DFT results

According to GGA-PBE, an isolated sheet of GeBiSbTe4 [No. 160] (1 monolayer) (remark: doubtful: it includes the strain energy of another functional's geometry) has a formation energy from the elements of -0.1 eV/atom.

At the r²SCAN level, Ga$_2$In$_3$AlAs$_6$ [P1] shows a calculated band gap of 0.7 eV.

According to PBEsol+D3(BJ), a sheet of GaS [R-3m] (2 layers) has an E$_{vac}$ − E$_{VBM}$ of 5.9 eV. As measured, GaS (P63/mmc) has an ionisation energy of 6.5 eV (ultraviolet photoemission in ultrahigh vacuum).

According to DFT-LDA, the (110) FeMnV$_2$ surface [P4/mmm] (film 4.0 angstroms in thickness) has a net spin moment of 0.0 μB/atom.

According to r²SCAN, an antimony-for-selenium substitution in ordered CuAl$_{0.5}$Ga$_{0.5}$Se$_2$ [I$\bar{4}$] (1/16 substitution) (remark: doubtful) has a total magnetic moment per cell of 0.137 μB and a largest atomic spin magnetic moment of 0.025 μB.

At the PBE+D3(BJ) level, Pt$_2$HfSe$_3$S$_2$Te [Cm] (remark: doubtful) shows a density of electronic states g(E) within roughly 0.4 eV on either side of the Fermi level of 0.213 states/eV per atom.

At the r²SCAN+rVV10 level, a neutral indium vacancy in ordered In$_{0.25}$Ga$_{0.25}$Al$_{0.5}$N [P$\bar{4}$2m] (relative to the pure elements, supercell of 64 atoms) (remark: doubtful: it includes the strain energy of another functional's geometry) shows a defect formation energy of 6.0 eV.

At the DFT-LDA level, a neutral indium interstitial in Ga$_2$InScSe$_6$ [P$\bar{3}$m1] (40-atom supercell) shows a density of electronic states g(E) within roughly 0.4 eV on either side of the Fermi level of 0.197 states/eV per atom.

At the PBEsol0 level, a neutral N vacancy in willemite-II Si3N4 [I-43d] (28-atom cell) shows a calculated widest gap in the density of states around E$_F$ of 2.540 eV, a calculated energy gap between occupied and unoccupied states of 0.000 eV, a total magnetic moment per cell of 1 μB and a largest atomic spin magnetic moment of 0.096 μB. When undoped Si3N4 (Fd-3m) is measured, the band gap is 4.85 eV (powder, soft X-ray emission and absorption).

At the optB88-vdW level, an indium-for-molybdenum substitution (site 2 of 3) in Mo$_3$ZrTe$_8$ [Pm] (1/6 substitution) shows a density of electronic states g(E) within roughly 0.4 eV on either side of the Fermi level of 0.632 states/eV per atom.

According to optB86b-vdW, the (110) CuNi$_2$Ir surface [Pmmm] (film 8.5 angstroms in thickness) has a net spin moment of 0.2 μB/atom.

According to SevenNet-l3i5 (machine-learned potential), Ta$_4$NbHfSi$_{12}$ [I222] has a modulus of rigidity (Hill average) of 85.38 GPa, a Hill-averaged Young's modulus of 221.4 GPa, a highest Γ-point phonon frequency of the simulation cell of 392.7 cm⁻¹, a formation energy referenced to the C222 phases of HfTa$_2$Si$_6$ and NbTa$_2$Si$_6$ of -0.192 meV atom⁻¹, a Poisson's ratio (Voigt–Reuss–Hill average) of 0.296 and a longitudinal acoustic velocity (polycrystalline average) of 5.985 km/s.

According to PBE+D3(BJ), the (10$\bar{1}$0) tin(IV) oxide surface [P3$_1$21] (film 7.6 angstroms in thickness) has an electron affinity (EA) of 5.8 eV. Measurements on SnO2 (P42/mnm) find an electron affinity of 4.8 eV.

According to r²SCAN, Pd12Zr2GeSi3 [P-6] has a ρ$_{calc}$ of 9.862 g/cc, an average nearest-neighbor distance of 2.594 angstrom, a unit cell dimension a of 7.268 angstrom, a lattice parameter c of 5.949 angstrom, an average distance d$_{avg}$ from Ge to the 9 nearest atoms of 2.714 angstrom and an average distance d$_{avg}$ from Zr to the 9 nearest atoms of 2.733 angstrom.

At the GGA-PBE level, SnCs$_2$Br$_2$ClI$_3$ [Fmm2] shows an electron effective mass of 0.36 m_e.

According to GGA-PBEsol, OsNbLi$_2$O$_6$ [R$\bar{3}$] has a net spin moment of 0.2 μB/atom.

According to GGA-PBE, the (10$\bar{1}$0) AlSc$_2$N$_3$ surface [P$\bar{3}$m1] (film 10.8 angstroms in thickness) has an electron affinity (EA) of 3.0 eV.

According to GGA-PBE, the (110) germanium(IV) selenide surface [I$\bar{4}$2d] (film 8.5 angstroms in thickness) has an average nearest-neighbor distance of 2.318 angstrom, a slab thickness between the outermost nuclei of 8.742 angstrom and a shortest nearest-neighbor distance of 2.178 angstrom.

According to B3LYP, a chlorine-for-oxygen substitution (site 5 of 5) in Nb$_4$Ag$_2$O$_{11}$ [R3c] (1/22 substitution) has a calculated widest gap in the density of states around E$_F$ of 3.048 eV, a calculated energy gap between occupied and unoccupied states of 0.392 eV, a total magnetic moment per cell of 0.999 μB and a largest atomic spin magnetic moment of 0.206 μB. Experimentally, undoped Nb4Ag2O11 (R3c) has a band gap of 3.1 eV.

At the GGA-PBEsol level, the (100) Al$_4$CuRu surface [P2$_1$/m] (film 4.1 angstroms in thickness) shows a surface energy of 1.6 J/m^2.

According to DFT-LDA, the (110) ordered Ta$_{0.5}$Nb$_{0.5}$C surface [P4/mmm] (film 4.4 angstroms in thickness) has a work function Φ of 3.7 eV.

According to HSE06@PBE, the (100) surface of InAlN2 [Pna21] (11.5 Å film) has a calculated direct band gap of 2.130 eV. When Al0.5In0.5N (alloy, wurtzite, P63mc) is measured, the optical gap is 2.56 eV (film, sputtered on sapphire, degenerate n-type 10^20-10^21 cm-3, Burstein-Moss shifted).

At the GGA-PBEsol level, the (010) AlGa$_2$As$_3$ surface [Cmc2$_1$] (film 10.4 angstroms in thickness) shows an electron affinity (EA) of 3.9 eV.

According to r²SCAN, CdPbSTe [R3m] has a unit cell dimension a of 4.243 angstrom and a lattice parameter c of 20.91 angstrom.

According to GGA-PBE, the (110) AlGaNiPd surface [P4mm] (film 6.2 angstroms in thickness) has a work function Φ of 4.6 eV.

At the DFT-LDA level, a nitrogen-for-oxygen substitution (site 3 of 3) in tantalum(V) oxide [Pmmn] (N doping level: 10%) (remark: doubtful) shows a total magnetic moment per cell of 0.143 μB and a largest atomic spin magnetic moment of 0.040 μB.

At the GGA-PBE level, the (100) Co$_4$Ir surface [C2/m] (film 7.3 angstroms in thickness) shows a calculated band gap of 0.0 eV.

According to HSE, the (001) SnGe$_2$O$_6$ surface [C2/c] (film 10.6 angstroms in thickness) has an electron affinity (EA) of 5.7 eV.

According to r²SCAN, the (010) surface of Ga5As4Sb [Imm2] (10.2 Å film) (remark: doubtful: it includes the strain energy of another functional's geometry) has a surface energy of 0.7 J/m^2.

At the PET-OMAD-S (machine-learned potential) level, the (11-20) surface of CdZn4Se5 [R3m] (6.1 Å film) shows a surface energy of 0.4 J/m^2.

At the revPBE level, a 2D form of W$_3$S$_5$Te [Cm] (1-layer) (remark: doubtful) shows an electron effective mass of 0.45 m_e.

At the PBE0@PBE level, a nitrogen-for-oxygen substitution (site 4 of 4) in ordered Rb$_{0.5}$K$_{0.5}$NbO$_3$ [Amm2] (N doping level: 8.33%) shows a calculated energy gap between occupied and unoccupied states of 2.848 eV, a total magnetic moment per cell of 1 μB and a largest atomic spin magnetic moment of 0.246 μB.